Calculations on the (11-20) surface of Cd2SeTe in P3m1 (8.9 Å film) with r2SCAN yield an electron affinity of 3.86 eV.
With PET-OMat-S (machine-learned potential), we obtain for the (110) surface of CuNi in P4/mmm (3.5 Å film) a surface energy of 2.00 J/m².
Calculations on violarite (FeNi2S4) with PBE yield a volume of 14.9 Å³ per atom. Experimentally, it has a volume of 15.14 Å³/atom (diffraction).
Calculations on the HfO2 (100) surface in Pca21 (t_film = 7.9 Å) with PBE (remark: doubtful: the cells may differ in a second way, such as a distortion that only some of them made, so their differences needn't come from the stated change) yield a computed smallest direct gap of 4.045 eV. Experimentally, bulk HfO2 (monoclinic, P21/c) has a smallest direct gap of 5.61 eV (powder, 300 K, diffuse reflectance).
With HSE06, we obtain for the ordered Sn0.5Ge0.5O2 (001) surface in P21/c (t_film = 4.9 Å) a computed band gap of 2.43 eV.
Calculations on Ti2NbAl3 in P-3m1 with MACE-MPA-0 (machine-learned potential) (remark: without LO-TO splitting) yield a highest zone-center phonon of 328 cm⁻¹.
Calculations on the NaLaO2 (110) surface in I41/amd (t_film = 6.8 Å) with PBE+rVV10L yield an ionization energy of 3.72 eV.
Calculations on the CsCl-type MgRh (110) surface in Pm-3m (t_film = 8.7 Å) with PBE yield a work function of 4.27 eV.
Calculations on the β-Nb2N (10-10) surface (t_film = 9.1 Å) with PBEsol yield a density of states within about 0.2 eV of the Fermi level of 0.708 states/eV per atom.
With TPSS, we obtain for Ga on a lattice site in hexagonal diamond Si in P63/mmc (doped with 2.78% gallium) a computed widest gap near the Fermi level of 0.400 eV and a computed gap between filled and empty levels of 0.000 eV. As measured, undoped Si (4-layer polytype, P63/mmc) has a band gap of 1.2 eV (optical transmission).
Calculations on the ordered Ta0.5Nb0.5C (11-20) surface in R-3m (t_film = 6.3 Å) with r2SCAN (remark: doubtful) yield a density of states within about 0.2 eV of the Fermi level of 0.410 states/eV per atom.
Calculations on the (001) surface of RuCo6 in C2/m (16.4 Å film) with PBEsol yield a surface energy of 3.18 J/m².
Calculations on the (001) surface of rutile GeO2 in P42/mnm (5.8 Å film) with PBEsol yield a mean distance to the nearest neighbour of 1.799 Å, a distance between the film's outermost nuclei of 5.740 Å and a shortest distance between two atoms of 1.798 Å.
With PBEsol, we obtain for Ti2WVO8 in Cm a computed band gap of 0.00 eV.
With PBEsol, we obtain for the PbSb2O6-type CaSb2O6 (11-20) surface (t_film = 10.5 Å) an electron affinity of 5.36 eV.
With PBE, we obtain for the Pt3Se4Te2 (010) surface in C2/m (t_film = 5.8 Å) a surface energy of 0.73 J/m².
Calculations on a P atom occupying a Si lattice site (site 7 of 11) in SnSi11 in P3m1 (1 out of 44) with r2SCAN yield a lattice constant a of 3.915 Å, a lattice constant c of 19.07 Å, a mean distance from the doped site to its 4 nearest neighbours of 2.364 Å and a change in volume per atom of -0.524 %.
With PBEsol, we obtain for the ZrNF (001) surface in P21/c (t_film = 10.6 Å) an ionization energy of 3.03 eV.
Calculations on rock-salt MgSe in Fm-3m with HSE06@PBE yield a computed band gap of 2.71 eV. In the lab, MgSe (zincblende, F-43m) shows a band gap of 4.0 eV.
Calculations on a 2D slab of ordered W0.5Mo0.5S2 in C2/m (thickness 1 layer) with PBE yield an electron affinity of 4.02 eV.
With PBE, we obtain for Nb substituting for Te in Fe2TeO6 in P42/mnm (1 in 4) (remark: not the ground state) a lattice constant a of 4.660 Å, a lattice constant c of 8.921 Å, a mean distance from the doped site to its 6 nearest neighbours of 2.010 Å and a change in volume per atom of -1.155 %.
With PBEsol, we obtain for Cd2PCl in P3m1 a lattice constant a of 4.289 Å, a lattice constant c of 6.842 Å, a density of 4.436 g/cm³, a mean distance to the nearest neighbour of 2.529 Å and a shortest distance between two atoms of 2.446 Å.
With MACE-MPA-0+D3(BJ) (machine-learned potential), we obtain for a Bi atom occupying a Zr lattice site in HfZrSnS6 in P3m1 (1 out of 4) a substitution energy of 4.64 eV.
Calculations on ordered Ge0.4Si0.6 in C2/m with PBEsol yield a lattice constant a of 20.32 Å, a lattice constant b of 3.914 Å, a lattice constant c of 5.529 Å, a density of 3.602 g/cm³, a mean distance to the nearest neighbour of 2.376 Å and a β of the conventional cell of 105.7 °.
With PBE+D3, we obtain for MgSiN2 in R3m a computed band gap of 1.65 eV. Measurements on MgSiN2 (wurtzite-type superstructure, orthorhombic, Pna21) find a band gap of 5.6 eV (powder, X-ray absorption and emission spectroscopy).
With PBE, we obtain for the orthorhombic MnP (001) surface (t_film = 11.7 Å) a surface energy of 1.95 J/m².
With PET-OMat-S (machine-learned potential), we obtain for LaZn3Si2 in P6/mmm a volume of 18.6 Å³ per atom.
Calculations on a sheet of 3R-MoSSe in R3m (2 layers) with PBE+D3(BJ) yield a computed band gap of 0.87 eV. As measured, MoSSe (P3m1) has an optical gap of 1.68 eV (film, 1 layer, photoluminescence).
Calculations on HfTiGe2Si2 in C2 with PBEsol yield a volume of 15.6 Å³ per atom.
With PBEsol, we obtain for Na4ZrSnSe6 in P1 (remark: doubtful) a hole mass (harmonic mean over directions) of 1.193 m_e.
With PBE, we obtain for a Bi atom occupying a Cd lattice site (site 2 of 3) in Cd3Zn3S4Se2 in P3m1 (1 out of 9) (remark: doubtful: it includes the strain energy of another functional's geometry) a substitution energy of 2.17 eV.
With LDA, we obtain for the CrB4 (110) surface in Immm (t_film = 4.9 Å) a computed band gap of 0.00 eV.